Within DFT (PBEsol), Cu3Ni (Cmmm, No. 65) is found to have an intrinsic resistivity at 300 K of 3 μΩ cm. As measured, Cu0.75Ni0.25 (alloy, Fm-3m) has a resistivity of 30.6 μΩ cm (polycrystal, 293 K, annealed, nominal composition).

Al6CuAg2 (P-3m1, No. 164) was studied in DFT (PBEsol), where its intrinsic resistivity at 300 K equals 6 μΩ cm.

Within r2SCAN meta-GGA, In3NiCu (P3m1, No. 156) (in the unit cell of PdNiIn3) is found to have an intrinsic resistivity at 300 K of 8 μΩ cm.

Within DFT (PBEsol), Al5Ni2Ru3 (P4/mmm, No. 123) is found to have an intrinsic resistivity at 300 K of 13 μΩ cm.

Within DFT (PBEsol), Rh2Ru4MoW (Amm2, No. 38) (in the unit cell of WMoRu4Ag2) is found to have an intrinsic resistivity at 300 K of 17 μΩ cm.

Within r2SCAN meta-GGA, CuNbBaAs2 (I-4m2, No. 119) is found to have an intrinsic resistivity at 300 K of 97 μΩ cm.

MgLaSn (I4/mmm) was studied in r2SCAN meta-GGA, where its intrinsic resistivity at 300 K equals 73 μΩ cm.

Within r2SCAN meta-GGA, Pd3Zn (P-6m2) is found to have an intrinsic resistivity at 300 K of 5 μΩ cm.

Within r2SCAN meta-GGA, LaAuSi (Pmmm) is found to have an intrinsic resistivity at 300 K of 39 μΩ cm.

Within r2SCAN meta-GGA, Ti2WC2Si (P63mc) is found to have an intrinsic resistivity at 300 K of 29 μΩ cm.

Within r2SCAN meta-GGA, ZnRu2W (Fm-3m, No. 225) is found to have an intrinsic resistivity at 300 K of 21 μΩ cm.

Within r2SCAN meta-GGA, SnAuLi (P6_3/mmc, No. 194) is found to have an intrinsic resistivity at 300 K of 22 μΩ cm.

Within DFT (PBEsol), Mo5Ti (P4/mmm, No. 123) is found to have an intrinsic resistivity at 300 K of 6 μΩ cm.

Within DFT (PBEsol), GaNi2Sc3 (P4/mmm, No. 123) is found to have an intrinsic resistivity at 300 K of 23 μΩ cm.

HfTiSb (I4mm, No. 107) (in the unit cell of TiNbSb) was studied in r2SCAN meta-GGA, where its intrinsic resistivity at 300 K equals 43 μΩ cm.

Within r2SCAN meta-GGA, Zn3CuCa2 (R-3m, No. 166) is found to have an intrinsic resistivity at 300 K of 16 μΩ cm.

Within DFT (PBEsol), CoIrSi2 (Pmn2_1, No. 31) (remark: doubtful) is found to have an intrinsic resistivity at 300 K of 134 μΩ cm.

ZnLaSi (P-6m2, No. 187) was studied in DFT (PBEsol), where its intrinsic resistivity at 300 K equals 74 μΩ cm.

Within DFT (PBEsol), AlTaZrC (P-3m1, No. 164) is found to have an intrinsic resistivity at 300 K of 30 μΩ cm.

Sn2PdCo (P-3m1, No. 164) (in the unit cell of CoCuSn2) was studied in r2SCAN meta-GGA, where its intrinsic resistivity at 300 K equals 9 μΩ cm.

Within DFT (PBEsol), Co2NiGe2 (P3m1, No. 156) is found to have an intrinsic resistivity at 300 K of 17 μΩ cm.

Within DFT (PBEsol), zirconium sulfocarbide MAX phase (P6_3/mmc, No. 194) ((10-10) in-plane biaxial strain of +1.5%) is found to have an intrinsic resistivity at 300 K of 14 μΩ cm. When unstrained Zr2CS (211 MAX phase, hexagonal, P63/mmc) is measured, the resistivity is 176 μΩ cm (ceramic, 99.2% dense, 293.15 K, four-probe).

CdYSi (P-62m, No. 189) (in the unit cell of YAgSi) was studied in r2SCAN meta-GGA, where its intrinsic resistivity at 300 K equals 87 μΩ cm.

AlIn2Hf3 (P4/mmm, No. 123) was studied in DFT (PBEsol), where its intrinsic resistivity at 300 K equals 18 μΩ cm.

Within r2SCAN meta-GGA, ZrNbGaC (P63mc) is found to have an intrinsic resistivity at 300 K of 25 μΩ cm.

Within r2SCAN meta-GGA, Ti6CO2 (P-31m) (remark: doubtful) is found to have an intrinsic resistivity at 300 K of 126 μΩ cm.

Y2PtTe (R3m) was studied in DFT (PBEsol) (remark: doubtful), where its intrinsic resistivity at 300 K equals 92 μΩ cm.

Ga3Ca2Si (Cm, No. 8) was studied in DFT (PBEsol), where its intrinsic resistivity at 300 K equals 44 μΩ cm.

Within r2SCAN meta-GGA, CuIr2Mo (P4/mmm, No. 123) is found to have an intrinsic resistivity at 300 K of 15 μΩ cm.

ZrMoN2 (Amm2) was studied in DFT (PBEsol), where its intrinsic resistivity at 300 K equals 39 μΩ cm.

Ti2Hf2CN3 (P-3m1, No. 164) (in the unit cell of Hf2Zr2CN3) was studied in DFT (PBEsol), where its intrinsic resistivity at 300 K equals 43 μΩ cm.

Within r2SCAN meta-GGA, RuMoNbZr (F-43m, No. 216) is found to have an intrinsic resistivity at 300 K of 19 μΩ cm.